compound, system, functional, calculated Eg [eV], observed
(001)-oriented columbite titanium dioxide surface, thickness t = 4.9 Å, LDA, 2.39, "TiO2 (Pbcn): band gap 3.18 eV (powder, nanostructure, valence-loss EELS and UV-VIS diffuse reflectance)"